First-principles data

With PET-OMat-S (machine-learned potential), we obtain for HfZrSi2O8 (space group I-4m2) (-1% biaxial strain in the (110) plane) an elastic strain energy of 2.246 meV/atom and a mean in-plane stress σ∥ (positive = tensile) of -3.263 GPa. With PET-OMat-S (machine-learned potential), we obtain for SrTiO3 (space group P63/mmc) a lowest Γ-point phonon frequency excluding acoustic modes (imaginary reported as negative) of -99.57 cm-1. Calculations on hexagonal tungsten carbide (space group P-6m2) with PBEsol yield a lowest Γ-point phonon frequency excluding acoustic modes (imaginary reported as negative) of 590.3 cm-1. Calculations on Mo2SSe2Te (space group P3m1) with rev-vdW-DF2 yield a formation energy per atom of -0.59 eV/atom. With LDA, we obtain for CsGeI2Br (space group C2) a hole effective mass mh* harmonically averaged over directions of 0.373 m_0. With LDA, we obtain for an atomically thin sheet of SnSiS2Se2 (strained +3% along both in-plane axes) an elastic strain energy of 20.93 meV/atom and a mean in-plane stress (σxx + σyy)/2 (negative in compression) of 2.839 N/m. With HSE06, we obtain for an atomically thin sheet of Si3H (strained +1% along both in-plane axes) a calculated bandgap of 1.48 eV. Calculations on tungsten mononitride (WN) (space group P63mc) with RPBE yield a formation energy per atom of 0.08 eV/atom. As measured, WN (phase not stated) has a formation enthalpy of -24 kJ/mol, or -0.124 eV/atom. Calculations on the Er-Ni-Ga compound Er2Ni3Ga5 (space group Ibam) with PBE yield a volume of 16.4 Å³/atom. With PBEsol, we obtain for Ga3N2P (space group P3m1) a volume of 14.0 Å³/atom. Calculations on GaIn3P2As2 (space group P-4m2) with PET-OMAD-S (machine-learned potential) yield a B0 of 62 GPa. Calculations on the scandium copper indium oxide ScCu2InO4 (space group C2/m) ((001) biaxial strain, ε = -3%) with LDA yield a longest In bond length in the first coordination shell of 2.188 Å. Calculations on 2H-SiC (space group P63mc) (-2% uniaxial strain along [1-100]) with HSE06@PBE yield a calculated bandgap of 3.02 eV. Measurements on unstrained SiC (2H, P63mc) find a band gap of 3.2 eV. With MACE-MPA-0 (machine-learned potential), we obtain for FeSi-type osmium monosilicide (space group P213) ((111) biaxial strain, ε = -1%) a lowest Γ-point phonon frequency excluding acoustic modes (imaginary reported as negative) of 84.98 cm-1. With HSE06@PBE, we obtain for cubic lanthanum aluminate (space group Pm-3m) ((001) biaxial strain, ε = -2.25%) a calculated bandgap of 4.70 eV. In the lab, unstrained LaAlO3 (R-3c) shows a band gap of 5.6 eV (single crystal, optical measurement). With PBE+U, we obtain for NaTlCr4O8 (space group Pmmn) a net magnetic moment μ of 0.00 μ_B/atom. Calculations on bismuth niobate (BiNbO4) (space group Cmmm) (external pressure of 12 GPa) with HSE03 yield a calculated Eg (direct) of 1.859 eV. Experiment gives BiNbO4 (P-1) at ambient pressure a band gap of 3.36 eV (powder, diffuse reflectance). With HSE06, we obtain for GeSi3 (space group Fmm2) a calculated Eg (direct) of 0.928 eV. With LDA, we obtain for CdGePAs (space group R3m) (-3% uniaxial strain along [0001]) a calculated bandgap of 0.00 eV. With GW (G0W0 from PBE), we obtain for Zr3TiO8 (space group I-42m) (+2% biaxial strain in the (110) plane) a calculated bandgap of 5.21 eV. With PBEsol, we obtain for the hafnium zirconium oxide Hf2ZrO6 (space group P-3m1) an a of 3.561 Å, a lattice constant c of 8.723 Å, a ρ_calc of 9.435 g/cm³ and a mean nearest-neighbour distance of 2.172 Å. Calculations on the Mg-Ag-Cd compound MgAg5Cd4 (space group P4/mmm) with PBEsol yield a volume of 18.0 Å³/atom. Calculations on Si2GeSn (space group Pmm2) ((001) biaxial strain, ε = +3%) with PBE yield an elastic strain energy of 15.24 meV/atom and a mean in-plane stress σ∥ (positive = tensile) of 3.131 GPa. With HSEsol, we obtain for alpha-PbO2-type tin dioxide (space group Pbcn) a calculated Eg (direct) of 2.874 eV. In experiments on SnO2 (Pbcn), the band gap is 3.74 eV (film, optical transmission). With PBE0, we obtain for InGaAlN3 (space group P3m1) a calculated Eg (direct) of 2.616 eV. Calculations on the silver lead arsenide AgPbAs (space group P42/mmc) with PBEsol yield a volume of 27.3 Å³/atom. With PW91, we obtain for the Fe-Ni compound FeNi (space group R-3m) a near-Fermi-level density of states (DOS, window half-width ≈ 0.2 eV) of 0.819 states/eV per atom, a mean magnitude of the group velocity on the Fermi surface of 3.724 10⁵ m/s, a spin polarisation near the Fermi level of -59.30 % and a largest on-site spin moment of 2.543 μB. Measurements on Fe0.5Ni0.5 (alloy, Fm-3m) find an ordered moment of 2.6 μB (for Fe, neutron diffraction and magnetometry). With r²SCAN, we obtain for the Cu-Mg-Sn compound Cu4MgSn (space group P-6m2) (external pressure of 10 GPa) a near-Fermi-level density of states (DOS, window half-width ≈ 0.2 eV) of 0.146 states/eV per atom. With PET-OMat-S (machine-learned potential), we obtain for fcc antimony (space group Fm-3m) a C11 of 46.65 GPa, a C12 of 61.47 GPa and a C44 of 4.59 GPa. With r²SCAN, we obtain for the chromium manganese antimonide Cr2MnSb3 (space group P-3m1) a net magnetic moment μ of 1.56 μ_B/atom. Calculations on Hf2CN (space group C2) ((001) biaxial strain, ε = +2.25%) with PET-OMAD-S (machine-learned potential) yield a volume of 12.2 Å³/atom. Calculations on Sr3GaNbO7 (space group I4mm) (-2% biaxial strain in the (001) plane) with PBEsol yield a volume of 13.2 Å³/atom.